Computed values

According to DFT-LDA, the point defect Se(S) (6-fold site) in a sheet of GeBi₂S₂Te₂ (substituted fraction x = 1/8) (remark: doubtful) has an ionization potential (IP) of 5.5 eV.
At the PBE+D3(BJ) level, the (110) surface of orthorhombic tridymite (SiO2) (space group C2221) (8.8 Å film) shows an ionization potential (IP) of 7.3 eV. Measurements on SiO2 (amorphous) find an ionisation energy of 9.4 eV.
According to DFT (PBEsol), a (010)-oriented surface of orthorhombic CsPbBr₃ (space group Pnma, no. 62) (9.1 Å thick film) has an ionization potential (IP) of 5.9 eV. Experiment gives CsPbBr3 (orthorhombic perovskite, Pnma) an ionisation energy of 5.61 eV (film, UPS).
According to HSE06@PBE, a (112̄0)-oriented surface of rhombohedral KLuF₄ (space group R3̄m, no. 166) (3.9 Å thick film) has an ionization potential (IP) of 9.9 eV.
At the PBE0@PBE level, a (001)-oriented surface of monoclinic YNbO₄ (space group P2/c, no. 13) (10.5 Å thick film) shows an ionization potential (IP) of 8.8 eV.
At the HSE06@PBE level, an ultrathin sheet of monoclinic PbSnI₄ (space group P2/m, no. 10) (number of layers: 2) shows an ionization potential (IP) of 6.3 eV.
According to r2SCAN meta-GGA, a (100)-oriented surface of monoclinic GaInAlN₃ (space group C2/m, no. 12) (22.5 Å thick film) has an ionization potential (IP) of 6.7 eV.
At the DFT (PBEsol) level, the neutral point defect V(S) (site 3 of 3) in a sheet of W₄SeS₇ (periodic cell with 36 atoms) (remark: doubtful) shows an ionization potential (IP) of 5.8 eV.
At the HSE06@PBE level, an ultrathin sheet of monoclinic BiSbSe₂Te (space group P2/m, no. 10) (1 monolayer) shows an ionization potential (IP) of 5.8 eV.
According to DFT (PBEsol), an ultrathin sheet of MgBr₂ has an ionization potential (IP) of 7.3 eV.
According to HSE06 hybrid DFT, a (110)-oriented surface of cubic InN (space group F4̄3m, no. 216) (5.3 Å thick film) has an ionization potential (IP) of 5.8 eV.
At the PW91 level, a (112̄0)-oriented surface of rhombohedral B₂NP (space group R3m, no. 160) (8.7 Å thick film) shows an ionization potential (IP) of 4.8 eV.
At the DFT (PBEsol) level, a (100)-oriented surface of TiO₂-II (11.3 Å thick film) shows an ionization potential (IP) of 7.8 eV. When TiO2 (anatase, I41/amd) is measured, the ionisation energy is 7.3 eV (valence band maximum relative to vacuum).
According to r2SCAN meta-GGA, a (001)-oriented surface of cubic CsI (space group Fm3̄m, no. 225) (7.8 Å thick film) has an ionization potential (IP) of 5.7 eV. As measured, CsI (Pm-3m) has an ionisation energy of 6.45 eV (photoelectric threshold).
According to DFT (PBE), a (110) film of AlSb (about 13 Å thick, with P for the outermost Sb) has an ionization potential (IP) of 4.9 eV.
At the DFT (PBE) level, an ultrathin sheet of ZrSe₂ shows an ionization potential (IP) of 5.6 eV.
According to DFT (PBE), a sheet of ScBi2SbTe6 (space group Cm) (2 layers) (remark: doubtful) has an ionization potential (IP) of 4.5 eV.
At the DFT (PBE) level, a (010)-oriented surface of orthorhombic Mg₂SnS₃ (space group Immm, no. 71) (5.5 Å thick film) shows an ionization potential (IP) of 5.1 eV.
According to DFT (PBEsol), a (112̄0)-oriented surface of rhombohedral Al₂CTe (space group R3m, no. 160) (9.1 Å thick film) has an ionization potential (IP) of 4.5 eV.
According to DFT (PBE), a (112̄0)-oriented surface of rhombohedral Si₂CGe (space group R3m, no. 160) (3.6 Å thick film) has an ionization potential (IP) of 5.0 eV.
According to HSE06@PBE, a sheet of Sb2Te3 (space group Pnma) (2 layers) has an ionization potential (IP) of 4.7 eV.
At the DFT (PBEsol) level, a (010)-oriented surface of monoclinic SnGeO₄ (space group P2₁/c, no. 14) (4.6 Å thick film) shows an ionization potential (IP) of 8.2 eV.
According to PBEsol+D3(BJ), a (100)-oriented surface of orthorhombic InGaP₂ (space group Pmn2₁, no. 31) (8.1 Å thick film) has an ionization potential (IP) of 5.5 eV.
According to HSE06 hybrid DFT, an ultrathin sheet of In₂Sb₂Te₅Se (remark: doubtful) has an ionization potential (IP) of 5.2 eV.